Benchmark for Sr5(BO3)3Br (C2221)

Volume
- calculated, r2SCAN meta-GGA: 14.97 Å³/atom
- calculated, PBE0: 15 Å³/atom
- measured: 14.71 Å³/atom (diffraction)